C12H16Cl4N2O6Pd (P-1): calculated and measured properties

Volume
- calculated, r²SCAN+rVV10: 10.73 Å³/atom
- expt.: 11.31 Å³/atom (173 K, diffraction)